Simulation summary

RuLaBa2O6 (R-3), +3% axial strain in the [0001] direction
functional: DFT (LDA)
largest spin moment on one atom: 1.865 μB
experiment: unstrained RuLaBa2O6 (P-1): ordered moment 1.96 μB (powder, for Ru, neutron diffraction)